First-principles data

Calculations on orthorhombic IrGaAl4 (Fddd) with PBEsol yield a near-Fermi-level density of states (DOS, window half-width ≈ 0.4 eV) of 0.317 states/eV per atom.
With r2SCAN+D3(BJ)+SOC, we obtain for tetragonal NaPoSe2(101) (I4_1/amd) (film thickness 5.3 Å) (remark: doubtful) a work function Φ of 4.61 eV.
With HSE12s, we obtain for the (101) surface of Ti5AlPb2 (I4/mcm) (11.6 Å film) a calculated electronic band gap of 0.00 eV.
With r2SCAN, we obtain for rhombohedral Y2N (R-3m) an atomic volume of 21.0 Å³ per atom.
With WC, we obtain for the (10-10) surface of LiC6 (P6/mmm) (11.2 Å film) (remark: doubtful: it includes the strain energy of another functional's geometry) a surface energy of 4.32 J/m².
Calculations on V2Pt9Au (P4/mmm) with PBEsol yield a lattice parameter a of 3.891 angstrom and a unit cell dimension c of 11.72 angstrom.
With PBEsol, we obtain for W substituting for Al in Ti3Al (P63/mmc) (1 in 6) a calculated E_LUMO − E_HOMO of 0.000 eV.
With HSE06, we obtain for a substitutional magnesium impurity at the germanium site in cristobalite-like germanium diselenide (I-42d) (25% Mg-doped) a calculated maximum bandgap in the neighbourhood of the Fermi energy of 1.579 eV and a calculated E_LUMO − E_HOMO of 1.579 eV. In the lab, undoped GeSe2 (amorphous) shows an optical gap of 2.18 eV (298 K, Tauc gap).
With LDA, we obtain for the (100) surface of RbAuSeS2 (C2/c) (12.1 Å film) (remark: doubtful: the cells may differ in a second way, such as a distortion that only some of them made, so their differences needn't come from the stated change) a calculated electronic band gap of 1.56 eV.
With BEEF-vdW, we obtain for a neutral interstitial hydrogen atom in monoclinic Ca3Mg7Zn2 (C2/m) (36-atom supercell, referenced to the pure elements) (remark: doubtful: it includes the strain energy of another functional's geometry) an E_f of -0.08 eV.
With r2SCAN-L, we obtain for orthorhombic FePtO3 (Cmmm) (remark: doubtful) a near-Fermi-level density of states (DOS, window half-width ≈ 0.4 eV) of 0.427 states/eV per atom and a spin polarization near EF of -84.48 %.
With PBEsol, we obtain for a (100) slab of TiWCu (thickness ≈ 8 Å, indices referred to the ordered cell, Ag substituted for the outermost Cu) a net magnetic moment μ of 0.06 Bohr magnetons per atom.
Calculations on orthorhombic VRh5(010) (Cmmm) (film thickness 16.9 Å) with LDA (VWN) (remark: doubtful: it includes the strain energy of another functional's geometry) yield a surface energy of 2.70 J/m².
With LDA, we obtain for Cu substituting for Si in CdI2-type SiS2 (P-3m1) (1 in 9) a calculated maximum bandgap in the neighbourhood of the Fermi energy of 0.527 eV and a calculated E_LUMO − E_HOMO of 0.000 eV.
With HSE06, we obtain for the (100) surface of Zr2PdGe2 (P4/mbm) (6.6 Å film) a work function Φ of 3.47 eV.
Calculations on Pd substituting for Li in LiSb3O8 (P21/c) (1 in 4) with PBEsol (remark: doubtful: the moment doesn't fit the electron count, so bands are partly filled on this k-mesh) yield a total spin magnetic moment of the cell of 1.78 Bohr magnetons and a maximum local spin moment of 1.161 Bohr magnetons.
With r2SCAN, we obtain for a neutral nickel vacancy (next to 5 Ge, 4 Ni and 4 Pd) in monoclinic Pd3Ni5Ge4 (Pm) (supercell of 24 atoms) an average outward breathing displacement of the defect's nearest neighbours of -0.031 angstrom and a largest atomic shift in the host crystal of 0.160 angstrom.
With PBEsol, we obtain for tetragonal InAl2P2Sb (I-4m2) a S-wave velocity of the polycrystalline material of 2.973 km/s and a Debye temperature ΘD from the average sound velocity of 338.1 K.
With r2SCAN+D3(BJ), we obtain for a neutral Zn vacancy in K2ZnTe2 (C2/c) (30-atom cell) a calculated maximum bandgap in the neighbourhood of the Fermi energy of 2.148 eV and a calculated E_LUMO − E_HOMO of 0.000 eV. In experiments on undoped K2ZnTe2 (Ibam), the band gap is 3.0 eV (powder, optical).
With PBEsol, we obtain for a substitutional boron impurity at the tin site in chalcopyrite-type zinc tin phosphide (1 of 10 replaced) a substitution energy of 0.98 eV.
Calculations on a 2D sheet of trigonal Ca2MnI6 (P-31m) (2 ML) with r2SCAN+rVV10 yield a cleavage energy of 0.18 J/m².
Calculations on a substitutional antimony impurity at the zirconium site in reidite (zirconium silicate) (1 of 4 replaced) with r2SCAN+D3(BJ) (remark: doubtful: the moment doesn't fit the electron count, so bands are partly filled on this k-mesh) yield a total spin magnetic moment of the cell of 0.872 Bohr magnetons and a maximum local spin moment of 0.224 Bohr magnetons.
Calculations on a substitutional strontium impurity at the barium site (6-fold site) in monoclinic Ba8AuN2 (C2/m) (6.25% Sr-doped) with r2SCAN+SOC yield a near-Fermi-level density of states (DOS, window half-width ≈ 0.4 eV) of 0.830 states/eV per atom.
With r2SCAN+SOC, we obtain for the (010) surface plane of monoclinic yttrium disulfide (YS2) (C2/m) (film thickness 8.5 Å) (remark: doubtful: it includes the strain energy of another functional's geometry) a surface energy of 0.76 J/m².